Calculated properties

stannite Cu2ZnGeSe4 (space group I-42m), +1% biaxial strain in the (001) plane
functional: HSE06
calculated smallest valence-to-conduction band gap at the same k-point: 0.849 eV
energy relative to the unstrained structure: 1.102 meV atom⁻¹
direction-averaged in-plane stress σ<sub>ip</sub> (positive for tension): 0.792 GPa
observed: unstrained Cu2ZnGeSe4 (I-4): band gap 1.38 eV (powder, diffuse reflectance)

Cu2ZnSnS4 (space group I-4), +2% uniaxial strain along [001]
functional: HSE12s
calculated bandgap: 1.8 eV

Y<sub>2</sub>La<sub>2</sub>O<sub>4</sub>TeSe (space group Amm2)
functional: r2SCAN
mean interatomic distance between selenium and its 22 nearest neighbouring atoms: 3.734 Å

Lu5In (space group P4/mmm)
functional: HSE06
average volume per atom: 29 Å^3/atom

Ti<sub>2</sub>TaSiC<sub>4</sub> (space group P3m1), under uniaxial strain of -0.8% in the [0001] direction
functional: revTPSS
average DOS within approximately ±0.2 eV of the Fermi level: 0.270 states/eV per atom

CuYO<sub>3</sub> (space group R-3c)
functional: MACE-MPA-0 (machine-learned potential)
maximum zone-centre phonon frequency ω<sub>max</sub> of the modelled cell: 553.0 cm^-1

Sn<sub>3</sub>N<sub>4</sub> (space group Pnma)
functional: MS-B86bl
remark: doubtful: it includes the strain energy of another functional's geometry
enthalpy of formation: 0.5 eV per atom

AlPt2Ga (space group I4/mmm)
functional: WC
calculated bandgap: 0.0 eV

PbHg<sub>3</sub>Se<sub>4</sub> (space group P-43m)
functional: r2SCAN
enthalpy of formation: -0.3 eV per atom

ordered In<sub>0.5</sub>Al<sub>0.5</sub>N (space group Pmm2)
functional: PBEsol
remark: without LO-TO splitting
highest Γ-point phonon frequency: 731 cm^-1

ordered Hf<sub>0.5</sub>Zr<sub>0.5</sub>B<sub>2</sub> (space group Immm)
functional: r2SCAN+D3(BJ)-ATM+SOC
enthalpy of formation: -1.1 eV per atom

SnTaTi<sub>2</sub> (space group Cmcm)
functional: PBEsol+DMFT
largest paramagnetic-state d-shell local moment at long times: 0.178 μB
largest instantaneous d-shell magnetic moment: 1.644 μB
quasi-particle mass in units of the bare band mass: 1.153

Ta<sub>2</sub>NiO<sub>6</sub> (space group C2/m)
functional: PET-OMat-S (machine-learned potential)
wavenumber of the lowest-lying optical phonon at the Brillouin zone centre (negative if imaginary): -101.7 cm^-1

W<sub>3</sub>NiB<sub>4</sub> (space group Cm)
functional: PET-OMat-S (machine-learned potential)
remark: doubtful: the cell and its end members may not have kept one structure
mixing enthalpy with respect to Cmcm WB and Cmcm NiB: 46.97 meV atom⁻¹

AuPtRhLu (space group Pmmm), in the ScRhPtAu lattice
functional: vdW-DF-cx
average DOS within approximately ±0.2 eV of the Fermi level: 0.744 states/eV per atom
mean Fermi velocity ⟨v<sub>F</sub>⟩: 3.482 10⁵ m/s

Cu<sub>2</sub>ZrCa (space group P4/mmm)
functional: HSE06
remark: doubtful
mean Fermi velocity ⟨v<sub>F</sub>⟩: 3.411 10⁵ m/s

Sr5AsP7 (space group Cm)
functional: r2SCAN+D4
average high-frequency dielectric constant: 7.997
orientationally averaged refractive index in the long-wavelength limit: 2.828

GaV<sub>3</sub>O<sub>8</sub> (space group Cm)
functional: PBEsol+SOC
magnetic moment: 0.2 μB per atom

Ga<sub>2</sub>AsPSe<sub>6</sub>Te<sub>2</sub> (space group P1)
functional: LDA
CBM effective mass: 0.84 m_e

Na5LiTePo2 (space group Imm2)
functional: optB86b-vdW
remark: doubtful: it includes the strain energy of another functional's geometry
enthalpy of formation: -0.8 eV per atom

CdNaAs (space group P-6m2)
functional: LDA
enthalpy of formation: -0.2 eV per atom

SnKH (space group Ama2), ε<sub>biax</sub> = -1% in the (001) plane
functional: LDA
average volume per atom: 25 Å^3/atom

HgGa4P4Te (space group R3m), -2.4% biaxial strain in the (0001) plane
functional: PBEsol
average DOS within approximately ±0.2 eV of the Fermi level: 0.138 states/eV per atom
energy relative to the unstrained structure: 11.05 meV atom⁻¹
direction-averaged in-plane stress σ<sub>ip</sub> (positive for tension): -3.277 GPa

InGaSSe2 (space group Cc)
functional: r2SCAN+D4
average high-frequency dielectric constant: 5.005
orientationally averaged refractive index in the long-wavelength limit: 2.237